Computed values

CuZn2AlTe4 (I-42m) was studied in r2SCAN+rVV10, harmonic, where its r2SCAN frequency of the lowest optical mode at Γ (negative values denote imaginary frequencies) equals 58 cm⁻¹, its ω_max(Γ) (r2SCAN, no LO-TO splitting) equals 308 cm⁻¹, its r2SCAN minimum phonon frequency ω_min over cell-doubling modes (< 0 if imaginary) equals 42 cm⁻¹, its phonon ω_min (r2SCAN, negative if imaginary, else 0) equals 0 cm⁻¹, its maximum phonon frequency (r2SCAN) equals 321 cm⁻¹ and its mode-averaged phonon frequency ω_avg from the r2SCAN meta-GGA equals 145 cm⁻¹.
Mg2VN3 (Cmc21) was studied in DFT-PBEsol, where its shear modulus of elasticity equals 46 GPa and its elastic modulus equals 122 GPa.
Rb2SnO2 (P-1) was studied in DD-r2SCANH with spin-orbit coupling, where its offset of the lowest direct gap above the band gap computed with DD-r²SCANH equals 0.00 eV.
Within r2SCAN+rVV10, orthorhombic Bi2SiO5 (Cmc21) is found to have a formation energy per atom of -2.05 eV per atom.
Li6ZnCl8 (Fm-3m) was studied in DFT-r2SCAN, where its net magnetization equals 0.00 μB per atom.
Within DFT-r2SCAN, Fe3Zn5(221) (Cmmm) is found to have a surface formation energy of 1.49 J m-2.
Within DFT-r2SCAN, Nb3Mo2 (I4/mmm) is found to have a formation energy per atom of -0.12 eV per atom.
Within DFT-r2SCAN, InSiS3 (P-31m) is found to have a crystallographic density D_x of 3.45 g cm⁻³, a formation energy with respect to competing phases of 14 meV per atom and a cohesion energy of 3.91 eV per atom.
Within derived from VASP (r2SCAN) and from the RPA on formation and cohesion (on r2SCAN's orbitals), CsHg8 (I4/mmm) is found to have an absolute deviation of the functional's formation energy E_f from the RPA value of 0.024 eV per atom.
Within DFT-r2SCAN, Sr3RuO6 (P21/c) (remark: the magnetic order is undecided) is found to have a net magnetization of 0.20 μB per atom.
LiInAs2O7 (C2) was studied in DFT-r2SCAN, where its calculated band gap equals 3.55 eV.
Within DFT-r2SCAN, Ba3AlP3 (Cmce) is found to have an average volume per atom of 30.7 A^3/atom. When it is measured, the volume is 30.23 Å³/atom (200 K, diffraction).
alpha-Na2B12H12 was studied in DFT-r2SCAN, where its crystallographic density D_x equals 1.22 g cm⁻³, its formation energy with respect to competing phases equals -100 meV per atom and its cohesion energy equals 4.38 eV per atom.
Within DFT-HSE06, Rb3HTe (Pm-3m) is found to have a calculated band gap of 3.56 eV.
Within DFT-r2SCAN, K2ZnO2 (Ibam) is found to have a net magnetization of 0.00 μB per atom.
Within r2SCAN+rVV10, AlSbO3 (R-3) is found to have a net magnetization of 0.00 μB per atom.
Bi2Cu4O5 (Pnna) was studied in DFT-r2SCAN, where its formation energy per atom equals -0.81 eV per atom.
Within DFT-r2SCAN, CaGe2O5(110) (P-1) is found to have an ionization potential (IP) of 6.89 eV.
NaSrYH6 (P3) (temperature: 300) was studied in self-consistent phonons (a learned potential corrected by r2SCAN, on DFT's structure as the potential relaxed it when warm), where its static frequency of the softest supercell mode at 300 K from SCPH with an r2SCAN-corrected MLIP equals 14 cm⁻¹, its lowest static phonon frequency among unit-cell-doubling modes at 300 K from SCPH using an r²SCAN-corrected interatomic potential equals 19 cm⁻¹, its static ω(Γ) of the lowest optical branch at T = 300 K (SCPH, ML potential corrected to r2SCAN) equals 14 cm⁻¹, its static frequency of the lowest zone-center optical phonon, if polar, at 300 K (SCPH, r2SCAN-corrected potential) equals 14 cm⁻¹, its anharmonicity measure σ including zero-point motion at 300 K from SCPH with an r2SCAN-corrected potential equals 0.35 and its vibrational contribution to the free energy at 300 K by SCPH with an interatomic potential corrected to the r2SCAN level equals 97.7 meV per atom.
Within DFT-HSE06, AgCu2PS4 (Pmn21) is found to have a calculated min. direct gap of 2.60 eV and a calculated band gap with SOC of 2.42 eV.
Within DFT-r2SCAN, ScFe3B2(30-31) (P6/mmm) is found to have a surface formation energy of 2.66 J m-2.
Within DFT-r2SCAN, In2O(PO4) (C2/m) is found to have a shear modulus of elasticity of 48 GPa and an elastic modulus of 126 GPa.
ZrMn6Si6 (P6/mmm) (double counting: fixed, bands: pbesol, kelvin: 600) was studied in PBEsol+DMFT at 600 K with a fixed double counting, where its percentage of magnetic-ion-derived states at the poorer edge of the DMFT gap E_g, reported as 0 if E_g is zero or set by a wide band equals 0.00 %.
Within DFT-r2SCAN, Fe14CoSi (Cmmm) is found to have a B_0 of 177 GPa.